C6CuN2Ti7 [Fm-3m] by r²SCAN → largest local moment 0.29 μB, net magnetization 0.00 T, spin polarization ratio at the Fermi energy (absolute value) 0.00 %, ferromagnetic stabilization energy relative to the lowest competing magnetic order -11.3 meV per magnetic atom
MnNi24O30Zn5 [C2/m] by r²SCAN+U → largest local moment 4.18 μB, net magnetization 0.00 T, ferromagnetic stabilization energy relative to the lowest competing magnetic order -84 meV per magnetic atom
tetragonal NiO6Sr2W by r²SCAN → largest local moment 1.66 μB, net magnetization 0.00 T, ferromagnetic stabilization energy relative to the lowest competing magnetic order -24 meV per magnetic atom; vs lab value: ordered moment 1.9 μB (tetragonal B-site ordered double perovskite, for Ni, 1.5 K, neutron powder diffraction)
CoGa2Rh [P4/mmm] by r²SCAN → largest local moment 0.98 μB, net magnetization 0.00 T, spin polarization ratio at the Fermi energy (absolute value) 0.00 %, ferromagnetic stabilization energy relative to the lowest competing magnetic order -7 meV per magnetic atom
AsCoSc2 [Pmmn] by r²SCAN → largest local moment 1.46 μB, net magnetization 0.00 T, spin polarization ratio at the Fermi energy (absolute value) 0.00 %, ferromagnetic stabilization energy relative to the lowest competing magnetic order -45 meV per magnetic atom
Ba4HfMn3O32P8 [C2/m] by r²SCAN+U (remark: the magnetic order is undecided) → largest local moment 2.59 μB, net magnetization 0.05 T, ferromagnetic stabilization energy relative to the lowest competing magnetic order -3 meV per magnetic atom
In8MoOSb15Sn3Zn4 [Pm] by r²SCAN+rVV10 (remark: the magnetic order is undecided) → largest local moment 1.41 μB, net magnetization 0.00 T, spin polarization ratio at the Fermi energy (absolute value) 0.00 %, ferromagnetic stabilization energy relative to the lowest competing magnetic order -2 meV per magnetic atom
ErIrNi4 [P6/mmm] by r²SCAN (remark: 4f moments left out; the magnetic order is undecided) → largest local moment 0.49 μB, net magnetization 0.00 T, spin polarization ratio at the Fermi energy (absolute value) 0.00 %, ferromagnetic stabilization energy relative to the lowest competing magnetic order 0.0 meV per magnetic atom
BaO3Re [Pm-3m] by r²SCAN → largest local moment 1.18 μB, net magnetization 0.00 T, ferromagnetic stabilization energy relative to the lowest competing magnetic order -406 meV per magnetic atom
Sr2Ti2Sb2OF2 [I4/mmm] by r²SCAN → largest local moment 0.54 μB, net magnetization 0.00 T, spin polarization ratio at the Fermi energy (absolute value) 0.00 %, ferromagnetic stabilization energy relative to the lowest competing magnetic order -30 meV per magnetic atom
CCu6Ge5O18 [P1] by r²SCAN+U → largest local moment 0.70 μB, net magnetization 0.00 T, ferromagnetic stabilization energy relative to the lowest competing magnetic order -27 meV per magnetic atom
Mg2Fe3Ni9P7 [P-6] by r²SCAN → largest local moment 1.27 μB, ferromagnetic stabilization energy relative to the lowest competing magnetic order -20 meV per magnetic atom
AlBiCa2Mn5O16Pb [Pm] by r²SCAN+U+rVV10 (remark: the magnetic order is undecided) → largest local moment 2.63 μB, net magnetization 0.56 T, ferromagnetic stabilization energy relative to the lowest competing magnetic order 0.0 meV per magnetic atom
MnSi2 [Cmce] by r²SCAN → largest local moment 1.60 μB, net magnetization 0.01 T, spin polarization ratio at the Fermi energy (absolute value) 4 %, ferromagnetic stabilization energy relative to the lowest competing magnetic order -64 meV per magnetic atom
HfMnO3 [Ibca] by r²SCAN+U → largest local moment 4.21 μB, net magnetization 0.00 T, ferromagnetic stabilization energy relative to the lowest competing magnetic order -12 meV per magnetic atom
CrFeIn2O6 [R3] by HSE → largest local moment 4.03 μB, net magnetization 0.21 T, ferromagnetic stabilization energy relative to the lowest competing magnetic order -10 meV per magnetic atom
Ni4VW3O16 [P2] by r²SCAN → largest local moment 1.53 μB, net magnetization 0.33 T, spin polarization ratio at the Fermi energy (absolute value) 74 %, ferromagnetic stabilization energy relative to the lowest competing magnetic order 7 meV per magnetic atom
AlCo2Nb [Cmcm] by r²SCAN → largest local moment 1.19 μB, net magnetization 0.44 T, spin polarization ratio at the Fermi energy (absolute value) 100 %, ferromagnetic stabilization energy relative to the lowest competing magnetic order 64 meV per magnetic atom; vs lab value: AlCo2Nb (L2_1, Fm-3m): saturation moment per atom 0.338 μB; AlCo2Nb (Fm-3m): ordered moment 0.67 μB (for Co)
Cm2MoO6 [P2_12_12_1] by r²SCAN+U → largest local moment 6.35 μB, net magnetization 0.00 T, ferromagnetic stabilization energy relative to the lowest competing magnetic order -6 meV per magnetic atom
CoNi2 [P-3m1] by r²SCAN → largest local moment 1.99 μB, net magnetization 1.22 T, spin polarization ratio at the Fermi energy (absolute value) 72 %, ferromagnetic stabilization energy relative to the lowest competing magnetic order 29 meV per magnetic atom
BNi8Pt8 [Amm2] by r²SCAN → largest local moment 1.00 μB, net magnetization 0.48 T, spin polarization ratio at the Fermi energy (absolute value) 61 %, ferromagnetic stabilization energy relative to the lowest competing magnetic order 7 meV per magnetic atom
ε-Al8Fe5 by r²SCAN → largest local moment 2.39 μB, net magnetization 0.00 T, spin polarization ratio at the Fermi energy (absolute value) 0.00 %, ferromagnetic stabilization energy relative to the lowest competing magnetic order -31 meV per magnetic atom
BaCsGe4Sr2 [Cmm2] by r²SCAN (remark: the magnetic order is undecided) → largest local moment 0.03 μB, net magnetization 0.01 T, spin polarization ratio at the Fermi energy (absolute value) 6 %
FFeN70W4 [P1] by r²SCAN+rVV10 (remark: the magnetic order is undecided) → largest local moment 3.42 μB, net magnetization 0.05 T, ferromagnetic stabilization energy relative to the lowest competing magnetic order 0.0 meV per magnetic atom
L21 Fe2GaTi by r²SCAN → largest local moment 2.56 μB, net magnetization 0.81 T, spin polarization ratio at the Fermi energy (absolute value) 67 %
Al2Co3Mn [P4/mmm] by r²SCAN → largest local moment 3.17 μB, net magnetization 0.00 T, spin polarization ratio at the Fermi energy (absolute value) 0.00 %, ferromagnetic stabilization energy relative to the lowest competing magnetic order -5 meV per magnetic atom
NpO8Th3 [I-43m] by r²SCAN (remark: the magnetic order is undecided) → largest local moment 2.69 μB, net magnetization 0.20 T, ferromagnetic stabilization energy relative to the lowest competing magnetic order 0.0 meV per magnetic atom
Ba6O2Sn [C2/m] by r²SCAN+rVV10 (remark: the magnetic order is undecided) → largest local moment 0.04 μB, net magnetization 0.05 T, spin polarization ratio at the Fermi energy (absolute value) 1 %
Sr32RhSn16 [I4mm] by r²SCAN (remark: the magnetic order is undecided) → largest local moment 0.38 μB, net magnetization 0.01 T
NiPt [P-3m1] by r²SCAN → largest local moment 1.11 μB, net magnetization 0.00 T, spin polarization ratio at the Fermi energy (absolute value) 0.00 %, ferromagnetic stabilization energy relative to the lowest competing magnetic order -7.6 meV per magnetic atom; vs lab value: Ni0.5Pt0.5 (alloy, Fm-3m): ordered moment 0.28 μB (for Ni, magnetic diffuse neutron scattering); NiPt (disordered, Fm-3m): saturation moment per atom 0.25 μB (disordered, vibrating sample magnetometer)
BiO5Ru [P1] by r²SCAN+rVV10 → largest local moment 0.43 μB, net magnetization 0.00 T, ferromagnetic stabilization energy relative to the lowest competing magnetic order -4 meV per magnetic atom
Sc6Sn2O [P-3m1] by r²SCAN (remark: the magnetic order is undecided) → largest local moment 0.36 μB, net magnetization 0.32 T, spin polarization ratio at the Fermi energy (absolute value) 1 %, ferromagnetic stabilization energy relative to the lowest competing magnetic order 4 meV per magnetic atom